First-principles data

lithium hexatitanate (Li2Ti6O13) [C2/m]
functional: r2SCAN
remark: without LO-TO splitting
highest-frequency Γ mode without LO–TO splitting: 934 cm⁻¹

C4H6CdO2S4 [C2/c]
functional: r2SCAN+rVV10
remark: without LO-TO splitting
highest-frequency Γ mode without LO–TO splitting: 3154 cm⁻¹

PtTe [R-3m]
functional: r2SCAN+rVV10
remark: without LO-TO splitting
highest-frequency Γ mode without LO–TO splitting: 174 cm⁻¹
experiment: PtTe (R-3m): highest zone-centre phonon 185.1 cm⁻¹ (film, Raman)

LaY3O6 [Ia-3]
functional: r2SCAN
remark: without LO-TO splitting
highest-frequency Γ mode without LO–TO splitting: 572 cm⁻¹

Ac2NI2Cl [Ibam]
functional: r2SCAN+rVV10
remark: without LO-TO splitting
highest-frequency Γ mode without LO–TO splitting: 514 cm⁻¹

Sc2(HPO3)3 [P63/m]
functional: r2SCAN
remark: without LO-TO splitting
highest-frequency Γ mode without LO–TO splitting: 2506 cm⁻¹

Sr3Zr2O7 [I4/mmm]
functional: r2SCAN
remark: has imaginary modes; without LO-TO splitting
highest-frequency Γ mode without LO–TO splitting: 724 cm⁻¹

SrNi(CN)4·5H2O [C2/m]
functional: r2SCAN+rVV10
remark: without LO-TO splitting
highest-frequency Γ mode without LO–TO splitting: 3782 cm⁻¹

K2S2O6 [P321]
functional: r2SCAN
remark: has imaginary modes; without LO-TO splitting
highest-frequency Γ mode without LO–TO splitting: 1270 cm⁻¹

HoPdZn [P-62m]
functional: r2SCAN
remark: without LO-TO splitting
highest-frequency Γ mode without LO–TO splitting: 175 cm⁻¹

Ba2VO4 [P21/c]
functional: r2SCAN+U
remark: without LO-TO splitting
highest-frequency Γ mode without LO–TO splitting: 762 cm⁻¹

strontium sulphate (SrSO4) [P21/c]
functional: r2SCAN
remark: without LO-TO splitting
highest-frequency Γ mode without LO–TO splitting: 1171 cm⁻¹
experiment: SrSO4 (Pnma): highest zone-centre phonon 1190 cm⁻¹ (295 K, Raman spectroscopy)

LiZrNiGa [F-43m]
functional: r2SCAN
remark: without LO-TO splitting
highest-frequency Γ mode without LO–TO splitting: 438 cm⁻¹

SrAgBiF6 [P42nm]
functional: r2SCAN
remark: has imaginary modes; without LO-TO splitting
highest-frequency Γ mode without LO–TO splitting: 464 cm⁻¹

Ba5Bi3O [I4/mcm]
functional: r2SCAN+rVV10
remark: without LO-TO splitting
highest-frequency Γ mode without LO–TO splitting: 310 cm⁻¹

ZnWN2 [P63/mmc]
functional: r2SCAN
remark: without LO-TO splitting
highest-frequency Γ mode without LO–TO splitting: 745 cm⁻¹

BaMgSnSb2 [Cmc21]
functional: r2SCAN+rVV10
remark: without LO-TO splitting
highest-frequency Γ mode without LO–TO splitting: 247 cm⁻¹

GaNb(PO4)2(SO4) [Cc]
functional: r2SCAN
remark: has imaginary modes; without LO-TO splitting
highest-frequency Γ mode without LO–TO splitting: 1346 cm⁻¹

alpha-VTeO4 [P21/c]
functional: r2SCAN+U+rVV10
remark: without LO-TO splitting
highest-frequency Γ mode without LO–TO splitting: 915 cm⁻¹

HoCuS2 [Pnma]
functional: r2SCAN
remark: without LO-TO splitting
highest-frequency Γ mode without LO–TO splitting: 369 cm⁻¹

Na2MnCr2Se6 [C2/m]
functional: r2SCAN
remark: without LO-TO splitting
highest-frequency Γ mode without LO–TO splitting: 286 cm⁻¹

potassium hexabromostannate(IV) (K2SnBr6) [P4/mnc]
functional: r2SCAN+rVV10
remark: has imaginary modes; without LO-TO splitting
highest-frequency Γ mode without LO–TO splitting: 217 cm⁻¹

Tl5Te2Br [I4/mcm]
functional: r2SCAN+rVV10
remark: has imaginary modes; without LO-TO splitting
highest-frequency Γ mode without LO–TO splitting: 107 cm⁻¹

La(CN2)Br [P21/m]
functional: r2SCAN
remark: without LO-TO splitting
highest-frequency Γ mode without LO–TO splitting: 2041 cm⁻¹